Simulation summary

- zinc-blende ZnTe, applied [110]–[001] shear of +3%: vdW-DF3-opt2 calculated smallest direct gap 1.001 eV [measured: unstrained ZnTe (F-43m): band gap = 2.26 eV (bulk)]
- SnB2O3Cl2 (P31m): DFT-HSE06 calculated smallest direct gap 4.724 eV
- CaMg2Bi2 (P-3m1): DSH calculated smallest direct gap 1.032 eV
- SbNO (Cc): B1WC calculated smallest direct gap 2.987 eV
- Sn4AsI5 (C2/m): DFT-HSE06 calculated smallest direct gap 0.692 eV
- pyrochlore Lu2Ti2O7 (Fd-3m), +1% uniaxial strain along [001]: rev-vdW-DF2 calculated smallest direct gap 2.622 eV
- ordered K2NaAs0.5P0.5 (P-6m2): r2SCAN+D3(BJ) calculated smallest direct gap 0.703 eV
- YScIn2N4 (R3m), -1% strain applied along the [0001] axis: DFT (LDA) calculated smallest direct gap 1.376 eV
- LiCuS (P6_3/mmc): HSE03 calculated smallest direct gap 1.829 eV
- ordered Ga0.5Al0.5N (R3m), pressure: 2 GPa: DD-r2SCANH calculated smallest direct gap 4.708 eV
- zinc-blende ZnS, -3% uniaxial deformation along [001], cell otherwise fixed: DFT-HSE06 calculated smallest direct gap 3.309 eV [measured: unstrained ZnS (β, F-43m): band gap = 3.6 eV (0 K)]
- zirconium orthosilicate (ZrSiO4) (F-43m): DFT-HSE06 calculated smallest direct gap 6.411 eV
- Sc2GaN3 (P-3m1), (0001) in-plane biaxial strain of -0.5%: LAK calculated smallest direct gap 2.542 eV
- InAl4P5 (R3m), at 4.5 GPa: DFT-HSE06 calculated smallest direct gap 2.948 eV
- CdZn3Se3Te (R3m), on the lattice of MgZn3Se3Te: GW (G0W0@r2SCAN) calculated smallest direct gap 1.786 eV
- skippenite (Bi2Se2Te), (0001) in-plane biaxial strain of +1.5%: DD-r2SCANH calculated smallest direct gap 1.101 eV [measured: unstrained Bi2Se2Te (alloy, R-3m): band gap = 0.25 eV (ARPES at 10-80 K)]
- indium sesquioxide (In2O3) (C2/m), constrained to the Sc2O3 lattice: DFT-HSE06 calculated smallest direct gap 2.946 eV [measured: unstrained In2O3 (Ia-3): band gap = 2.6 eV]
- Mg3Zn3S4Se2 (P4mm), constrained to the Mg3Cd3S4Se2 lattice: HSE12 calculated smallest direct gap 1.971 eV
- InGa5AlAs7 (R3m): HISS calculated smallest direct gap 1.442 eV
- GeSi2 (P-3m1), +3% biaxial strain in the (0001) plane: GW (G0W0@LDA) calculated smallest direct gap 0.800 eV
- LaSc2In2N5 (C2/m): GW (G0W0@r2SCAN) calculated smallest direct gap 2.322 eV
- YAgSn2S4 (P2/m), +2% uniaxial deformation along [001], cell otherwise fixed: DFT-PBEsol calculated smallest direct gap 0.756 eV
- CdHg3Zn2Se6 (P3m1), on the lattice of CdHg3Zn2S6: DFT-HSE06 calculated smallest direct gap 0.874 eV
- LaPbSbO6 (P312), at 15 GPa: DFT-PBEsol calculated smallest direct gap 2.639 eV
- CaSnN2 (I-42d): DFT-PBEsol calculated smallest direct gap 1.299 eV [measured: CaSnN2 (R-3m): band gap = 2.3 eV (UV-vis diffuse reflectance)]
- AgTl2GaF6 (P-3m1): DFT-HSE06 calculated smallest direct gap 5.093 eV
- LuTiNO2 (I212121), on the lattice of LaTiNO2: DFT-HSE06 calculated smallest direct gap 2.764 eV
- SrB2S4 (Cccm): TASK calculated smallest direct gap 3.544 eV
- aluminium niobate (AlNbO4) (Cmmm), +2% biaxial (100) strain at constant perpendicular cell length: DFT-HSE06 calculated smallest direct gap 3.153 eV, energy relative to the unstrained cell 14.56 meV/atom, mean in-plane stress, positive in tension 11.41 GPa
- ordered ZnGe0.5Si0.5N2 (I-42m), -3% strain applied along the [001] axis: DD-RSH-CAM calculated smallest direct gap 3.859 eV
- ordered CdS0.25Se0.5Te0.25 (R3m), (10-10) in-plane biaxial strain of -1%: DFT-HSE06 calculated smallest direct gap 0.815 eV, energy relative to the unstrained cell 1.355 meV/atom, mean in-plane stress, positive in tension -0.735 GPa
- K3Na6As2P (Immm), (010) in-plane biaxial strain of +1.5%: PBEsol+D3 calculated smallest direct gap 0.507 eV